| compound | symmetry | case | method | remark | calculated smallest direct gap [eV] | lab value |
|---|---|---|---|---|---|---|
| wurtzite aluminium phosphide | P6_3mc, #186 | - | GW (G0W0 from PBEsol) | - | 3.331 | AlP (cubic, F-43m): smallest direct gap 3.6 eV (4.2 K, at Γ point) |
| InAlO3 | P6_3/mmc, #194 | - | PBE+D4 | - | 2.706 | - |
| In2GaAlN4 | Pm, #6 | +3% biaxial strain in (010), no Poisson relaxation | PBE0@PBE | - | 2.044 | - |
| BaCaO2 | P4/mmm, #123 | at the lattice parameters of BaSrO2 | HSE06@PBE | - | 4.111 | - |
| GeSi4C5 | P3m1 | - | DFT (PBEsol) | - | 2.891 | - |
| Mg2CaHgO4 | R3m, #160 | - | r2SCAN+D3(BJ) | - | 1.805 | - |
| Al4P3As | Amm2, #38 | -1% (001) biaxial strain | GW (G0W0 from PBE) | - | 2.178 | - |
| hafnia | P4_2/nmc, #137 | [100] axis strained uniaxially by +3% | DFT (PBE) | - | 4.614 | unstrained HfO2 (phase not stated): smallest direct gap 5.9 eV |
| In5P3As2 | R3m, #160 | - | DFT (PBEsol) | doubtful: the gap is so narrow that the bands may be crossed or inverted | 0.081 | In5P3As2 (alloy, F-43m): band gap 0.93 eV (film, 4 K, photoluminescence) |
| Sc3InN4 | Pmmm | +1.5% shear strain between [100] and [010] | PBEsol0 | - | 2.443 | - |
| Na2Te | Fm-3m | +2.4% uniaxial strain along [111], other dimensions held | GW (G0W0 from PBE) | - | 3.256 | - |
| CdZnIn4O8 | F-43m, #216 | under uniaxial strain of +1.5% in the [001] direction, other dimensions fixed | DFT (PBEsol) | - | 0.994 | - |
| B20 ruthenium monosilicide | - | - | HSE06@PBE | doubtful: the step to a band edge, which was taken from another method's bands, may not hold here | 0.401 | band gap 0.26 eV (electrical transport) |
| fluorite calcium fluoride | - | at 2.5 GPa | rSCAN | - | 8.423 | CaF2 (Fm-3m) at ambient pressure: smallest direct gap 12.1 eV (far-UV reflectance) |
| Ge3Si3N8 | Cc | - | HSE06@PBE | - | 4.650 | - |
| Ga3AlPAs3 | Amm2, #38 | [010] axis strained uniaxially by +1.6% | HSE06@PBE | - | 1.341 | - |
| ZrSSe | P3m1 | - | r2SCAN+SOC | - | 1.394 | - |
| ScZnAlO4 | R3m | -2.4% biaxial strain in the (0001) plane | hybrid DFT (HSE06) | - | 5.096 | - |
| MgGa2GeN4 | I-4, #82 | +1.5% (110) biaxial strain | PBE0@PBE | - | 3.612 | - |
| BiAlO3 | R-3c | - | DFT (r2SCAN) | - | 3.123 | - |
| trigonal tellurium | - | - | PBE+D3 | doubtful: the gap is so narrow that the bands may be crossed or inverted | 0.105 | band gap 0.33 eV (hexagonal) |
| h-ScN | P63/mmc | - | hybrid DFT (HSE06) | - | 2.271 | ScN (rock-salt, Fm-3m): smallest direct gap 2.1 eV |
| In2GaAlS6 | R3, #146 | - | DFT (PBE) | - | 0.931 | - |
| orthorhombic Ca2Si | Pnma | -1% uniaxial strain along [010] | HSE06@PBE | - | 0.751 | unstrained Ca2Si (Pnma): band gap 0.9 eV (298 K, from conductivity slope or optical absorption edge, not stated which) |
| aluminum thiophosphate | P-42c, #112 | - | HSE06@PBE | - | 3.912 | - |
| WMoO6 | P2_1, #4 | -3% (001) biaxial strain | DFT (PBEsol) | - | 1.480 | - |
| GeSi2 | C2/m, #12 | -4.5% biaxial strain in (001), no Poisson relaxation | DFT (PBE) | doubtful: the gap is so narrow that the bands may be crossed or inverted | 0.363 | - |
| GeSi3 | P3m1, #156 | - | B3LYP | - | 2.256 | - |
| wurtzite gallium(III) phosphide | - | [11-20] axis strained uniaxially by -1.2% | GW (G0W0 from PBEsol) | - | 2.012 | GaP (P63mc): band gap 2.19 eV (nanostructure, film, 10 K, photoluminescence excitation) |
| SrCd3F8 | Pm-3m, #221 | - | DFT (r2SCAN) | - | 4.294 | - |
| Pb3VPO8 | R3m, #160 | - | vdW-DF-cx | - | 3.161 | - |
| chromium(II) orthosilicate | Fddd, #70 | [001] axis strained uniaxially by +1.5% | DFT (PBE) | - | 1.706 | - |